Simulation summary

compound; symmetry; case; functional; remark; result; measured
GaTaO4; I41md; -; PBE0; -; magnetic moment 0.0 μB per atom; -
hexagonal CaPd₅; P6/mmm; -; r²SCAN; -; magnetic moment 0.0 μB per atom; -
tetragonal CsThCo₄Ge₄; P4/mmm; -; r²SCAN; -; "largest atomic moment 1.31 μB; magnetisation 0.00 T; size of the spin polarisation at Fermi level 0.00 %; lead of parallel spins over the best other order -27 meV per magnetic atom"; -
LiYCuAl; F-43m; (111) surface; r²SCAN; -; surface energy 1.2 J/m²; -
X2 phase yttrium monosilicate; -; -; HSE; -; theoretical band gap 6.5 eV; optical gap = 6.69 eV (8 K)
rhombohedral La₄Ni₁₃; R3̄m; -; r²SCAN; the magnetic order is undecided; magnetic moment 0.0 μB per atom; -
cubic LiPtIn₂; Fm3̄m; -; r2SCAN+rVV10; -; "shear modulus 38 GPa; Young's modulus 101 GPa"; -
Ti6InGa; Pm-3; -; GGA-PBEsol; -; mean energy of a set of vacancies 2.19 eV; -
Ruddlesden–Popper Cs₂SnI₂Cl₂; -; -; HSE06 with spin-orbit coupling; -; theoretical band gap 1.8 eV; optical gap = 2.62 eV
cubic CdO2; Pa-3; -; HSE; -; volume 13 Å³ per atom; -
InGe2Se6; P-31m; -; a learned potential, on a structure that the potential relaxed and DFT didn't; -; "volume by a learned potential, on a structure that it relaxed and DFT didn't 22.67 Å³ per atom; formation energy by a learned potential, on a structure that it relaxed and DFT didn't -0.223 eV per atom; energy above rivals by a learned potential, on a structure that it relaxed and DFT didn't 181 meV per atom"; -
tetragonal Ba₂CaIn₂O₆; I4/mmm; -; HSE; -; "theoretical least direct gap 3.17 eV; theoretical band gap with spin-orbit coupling 2.33 eV; density 6.07 g/cm³; energy above competing phases 42 meV/atom"; -
orthorhombic GeSiO₄; C222₁; (011) surface plane; GGA-PBEsol; -; surface energy 1.4 J/m²; -
monoclinic SiOS; C2; (001) surface plane; r2SCAN+rVV10; -; surface energy 0.1 J/m²; -
monoclinic Zn₃SeO₄F₄; P2/m; -; r2SCAN+rVV10; -; volume 11 Å³ per atom; -
orthorhombic Ba₅Ga₂; Ibam; -; GGA-PBEsol; -; "shear modulus 10 GPa; Young's modulus 25 GPa"; -